Task: estimate the r²SCAN result for U3P3S (C2).
Answer: max. atomic moment 2.14 Bohr magnetons, μ_0M_s 0.56 T, abs((N_↑ − N_↓)/(N_↑ + N_↓)) at EF 100 % and energy by which FM order is favored over the best competing order 66 meV per magnetic atom

Q: What does r2SCAN+U give for monoclinic Tl4Cr8O23(O2) (Cm, No. 8)?
A: The max. atomic moment is 2.31 Bohr magnetons, the μ_0M_s is 0.00 T and the energy by which FM order is favored over the best competing order is -10 meV per magnetic atom.

Task: estimate the r²SCAN result for WCoSi (Pnma).
Answer: max. atomic moment 0.32 Bohr magnetons, μ_0M_s 0.00 T, abs((N_↑ − N_↓)/(N_↑ + N_↓)) at EF 0.0 % and energy by which FM order is favored over the best competing order -2 meV per magnetic atom

Task: estimate the r²SCAN result for orthorhombic ZrCuZn (Imma, No. 74).
Answer: max. atomic moment 0.76 Bohr magnetons, μ_0M_s 0.32 T, abs((N_↑ − N_↓)/(N_↑ + N_↓)) at EF 4 % and energy by which FM order is favored over the best competing order 39 meV per magnetic atom

Q: What does r²SCAN give for orthorhombic GdWC2 (Pnma, No. 62)?
A: The max. atomic moment is 6.92 Bohr magnetons, the μ_0M_s is 0.00 T, the abs((N_↑ − N_↓)/(N_↑ + N_↓)) at EF is 0.0 % and the energy by which FM order is favored over the best competing order is -7 meV per magnetic atom.

Task: estimate the r2SCAN+rVV10 result for monoclinic Bi2MnO4 (P21, No. 4).
Answer: max. atomic moment 3.97 Bohr magnetons, μ_0M_s 0.00 T and energy by which FM order is favored over the best competing order -82 meV per magnetic atom

Q: What does r²SCAN give for WCrB2 (Amm2)?
A: The max. atomic moment is 1.53 Bohr magnetons, the μ_0M_s is 0.00 T, the abs((N_↑ − N_↓)/(N_↑ + N_↓)) at EF is 0.0 % and the energy by which FM order is favored over the best competing order is -65 meV per magnetic atom.

Q: What does r2SCAN+U give for Cs3MnF7 (P4/mbm) (remark: the magnetic order is undecided)?
A: The max. atomic moment is 2.50 Bohr magnetons and the μ_0M_s is 0.16 T.

Q: What does r²SCAN give for monoclinic Ba4Fe3O9 (Cm, No. 8)?
A: The max. atomic moment is 3.72 Bohr magnetons, the μ_0M_s is 0.19 T and the energy by which FM order is favored over the best competing order is -49 meV per magnetic atom.

Q: What does HSE06 give for tetragonal NiMnF4 (P-421m, No. 113)?
A: The max. atomic moment is 4.25 Bohr magnetons, the μ_0M_s is 0.00 T and the energy by which FM order is favored over the best competing order is -24 meV per magnetic atom.

Q: What does r²SCAN give for trigonal BaLaFe7Co (P-3m1, No. 164) (remark: the magnetic order is undecided)?
A: The max. atomic moment is 2.85 Bohr magnetons, the μ_0M_s is 1.19 T, the abs((N_↑ − N_↓)/(N_↑ + N_↓)) at EF is 49 % and the energy by which FM order is favored over the best competing order is 1 meV per magnetic atom.

Task: estimate the r²SCAN result for hexagonal Sc6CoBi2 (P-62m, No. 189).
Answer: max. atomic moment 1.10 Bohr magnetons, μ_0M_s 0.18 T, abs((N_↑ − N_↓)/(N_↑ + N_↓)) at EF 42 % and energy by which FM order is favored over the best competing order 57 meV per magnetic atom

Q: What does PBE give for tetragonal Cs4NiAg2O2 (P42/mmc, No. 131)?
A: The max. atomic moment is 1.19 Bohr magnetons, the μ_0M_s is 0.07 T and the energy by which FM order is favored over the best competing order is 0.0 meV per magnetic atom.

Task: estimate the r²SCAN result for FePtO4 (Cmmm).
Answer: max. atomic moment 3.58 Bohr magnetons, μ_0M_s 0.00 T, abs((N_↑ − N_↓)/(N_↑ + N_↓)) at EF 0.0 % and energy by which FM order is favored over the best competing order -19 meV per magnetic atom

Task: estimate the r²SCAN result for orthorhombic Rb4CrTe3 (Cmcm, No. 63).
Answer: max. atomic moment 3.59 Bohr magnetons, μ_0M_s 0.00 T and energy by which FM order is favored over the best competing order 0.0 meV per magnetic atom

Q: What does r2SCAN+U give for monoclinic Cr2Nb4O13 (C2/m, No. 12) (remark: the magnetic order is undecided)?
A: The max. atomic moment is 2.40 Bohr magnetons, the μ_0M_s is 0.24 T and the energy by which FM order is favored over the best competing order is 0.0 meV per magnetic atom.

Q: What does r2SCAN+U give for AgCoF3 (Pm-3m)?
A: The max. atomic moment is 2.61 Bohr magnetons, the μ_0M_s is 0.00 T and the energy by which FM order is favored over the best competing order is -57 meV per magnetic atom.

Q: What does PBE give for Cr2F5 (C2/c)?
A: The max. atomic moment is 2.96 Bohr magnetons, the μ_0M_s is 0.00 T and the energy by which FM order is favored over the best competing order is -16 meV per magnetic atom.
Experimentally, it has an ordered moment of 3.59 μB (for Cr, the larger of two sites', assigned to Cr²⁺, at 2 K, by neutron diffraction, on a powder).

Task: estimate the r2SCAN+rVV10 result for rhombohedral TlEuSe2 (R-3m, No. 166).
Answer: max. atomic moment 6.48 Bohr magnetons, μ_0M_s 0.00 T, abs((N_↑ − N_↓)/(N_↑ + N_↓)) at EF 0.0 % and energy by which FM order is favored over the best competing order -14 meV per magnetic atom

Q: What does r²SCAN give for KCoS2 (Cmcm)?
A: The max. atomic moment is 2.15 Bohr magnetons, the μ_0M_s is 0.00 T and the energy by which FM order is favored over the best competing order is -322.8 meV per magnetic atom.

Task: estimate the r2SCAN+D4 result for 3R-niobium disulfide (R3m, No. 160) (remark: the magnetic order is undecided).
Answer: max. atomic moment 0.45 Bohr magnetons and abs((N_↑ − N_↓)/(N_↑ + N_↓)) at EF 75 %

Task: estimate the r²SCAN result for wolframite-type iron(II) molybdate.
Answer: max. atomic moment 3.61 Bohr magnetons, μ_0M_s 0.73 T and abs((N_↑ − N_↓)/(N_↑ + N_↓)) at EF 100 %

Q: What does r2SCAN+rVV10 give for tetragonal K3NaW2Tc2O12 (I-42d, No. 122)?
A: The max. atomic moment is 1.39 Bohr magnetons, the μ_0M_s is 0.00 T and the energy by which FM order is favored over the best competing order is -230 meV per magnetic atom.

Task: estimate the r2SCAN+U result for rhombohedral AcCoO3 (R-3c, No. 167).
Answer: max. atomic moment 2.04 Bohr magnetons, μ_0M_s 0.39 T, abs((N_↑ − N_↓)/(N_↑ + N_↓)) at EF 100 % and energy by which FM order is favored over the best competing order 108.4 meV per magnetic atom